DFT (PBEsol) run on rhombohedral ZrHfO4 (R-3m) finished: volume = 10.7 Å³/atom
PBEsol+SOC run on cubic Fe3Ge (Pm-3m) finished: net moment = 1.56 μB/atom; vs measured: saturation moment per atom 1.65 μB (cubic)
DFT (r2SCAN) run on orthorhombic LuFeGe2 (Cmcm), (001) in-plane biaxial strain of -4.5% finished: density of states within about 0.2 eV of the Fermi level = 0.782 states/eV per atom, energy relative to the unstrained cell = 21.44 meV/atom, mean in-plane stress, positive in tension = -5.115 GPa
DFT (PBEsol) run on trigonal Pt2In3 (P-3m1) finished: volume = 19.7 Å³/atom
DFT (r2SCAN) run on cubic BaLaPt4 (F-43m) (remark: without LO-TO splitting) finished: top optical phonon = 183 cm-1
rev-vdW-DF2 run on monoclinic MgVI4 (P2/m) finished: shear modulus (Hill average) = 11.50 GPa, Young's modulus (Hill average) = 28.83 GPa, largest spin moment on one atom = 2.604 μB, Poisson's ratio (Hill average) = 0.254
DFT (r2SCAN) run on orthorhombic TaRh (Pmma) finished: energy of formation = -0.47 eV/atom
HSE06+D3 run on rhombohedral Bi2Se3, uniaxial strain ∥ [11-20]: -0.5% finished: volume = 29.1 Å³/atom; vs measured: unstrained Bi2Se3 (R-3m): volume 28.38 Å³/atom (diffraction)
MS-B86bl run on hexagonal Zr3IrPdIn3 (P-6) (remark: doubtful: it includes the strain energy of another functional's geometry) finished: energy of formation = -0.66 eV/atom
DFT (PBEsol) run on orthorhombic Mg5Ir6Al (Immm) finished: bulk modulus = 167 GPa
BEEF-vdW run on hexagonal Pt2SnSi2 (P63/mmc) finished: density of states within about 0.2 eV of the Fermi level = 0.320 states/eV per atom
DFT (PBEsol) run on orthorhombic ScGeNO2 (Imma) finished: hole mass (harmonic mean over directions) = 0.677 m_e, median energy of the optical transitions = 5.964 eV
hybrid DFT (HSE06) run on rhombohedral Sc4CoCu2Ga (R-3m), (10-10) in-plane biaxial strain of -1.2% finished: density of states within about 0.2 eV of the Fermi level = 0.482 states/eV per atom, energy relative to the unstrained cell = 2.593 meV/atom, mean in-plane stress, positive in tension = -2.034 GPa
B1WC run on tetragonal InBi (P42/mnm) (remark: doubtful: the run may have ended in a false, metastable or unconverged electronic or spin state) finished: calculated band gap = 0.31 eV
RS-DDH run on orthorhombic Zn2AlNS2 (Cmc21) finished: calculated smallest direct gap = 3.851 eV
r2SCAN+rVV10 run on trigonal Hf3Zr6Ti3Fe2Se4 (P31m) finished: density of states within about 0.4 eV of the Fermi level = 0.713 states/eV per atom
HSE06+D3(BJ) run on NbPt2Se6 (C2/m) finished: calculated band gap = 0.00 eV
PBEsol+DMFT run on tetragonal V6IrCo (I4/mmm) finished: calculated band gap = 0.00 eV
DFT (r2SCAN) run on ZrAuSn (P63/mmc) finished: calculated band gap = 0.00 eV
PET-OMat-S (machine-learned potential) run on Ag7Zn3 (C2/m) finished: shear modulus (Hill average) = 19.40 GPa, Young's modulus (Hill average) = 54.09 GPa, Poisson's ratio (Hill average) = 0.394, longitudinal speed of sound in a polycrystal = 3.446 km/s, transverse speed of sound in a polycrystal = 1.442 km/s, elastic Debye temperature = 189.1 K
MS0 run on Ge2H6O2S (Cmcm), -2.25% uniaxial strain along [010], other dimensions held (remark: doubtful) finished: hole mass (harmonic mean over directions) = 1.578 m_e
hybrid DFT (HSE06) run on MgHg2Zn2Te5 (C2221) finished: calculated smallest direct gap = 1.160 eV
HSE06+D3(BJ) run on monoclinic Pt5PdS12 (C2/m), uniaxial strain ∥ [100]: -0.8% finished: calculated smallest direct gap = 1.379 eV
DFT (r2SCAN) run on hexagonal Mg3Y3RhAgAu (P-6) finished: energy of formation = -0.59 eV/atom
DFT (PBEsol) run on tetragonal Ti6MnCo (I4/mmm), at 1.5 GPa finished: volume = 14.4 Å³/atom
SevenNet-l3i5 (machine-learned potential) run on W3Mo2 (Fmmm) finished: volume = 16.1 Å³/atom
PET-OMat-S (machine-learned potential) run on monoclinic MgHf2N (C2/m) finished: bulk modulus = 108 GPa
EAM (force field) run on tetragonal Ni5Ag4 (I4/mmm) finished: volume = 14.2 Å³/atom
optB88-vdW run on trigonal MoSiO2 (P3m1), at 1 GPa finished: density of states within about 0.2 eV of the Fermi level = 0.312 states/eV per atom, mean Fermi velocity = 5.603 10⁵ m/s
hybrid DFT (HSE06) run on orthorhombic NbPt2 (Immm) finished: volume = 15.6 Å³/atom; vs measured: volume 15.60 Å³/atom (diffraction)
DFT (PBEsol) run on triclinic Cd3P2O8 (P-1) finished: bulk modulus = 69 GPa
PET-OMAD-S (machine-learned potential) run on tetragonal In7P5As2 (I-4m2), (100) in-plane biaxial strain of +3% finished: volume = 27.3 Å³/atom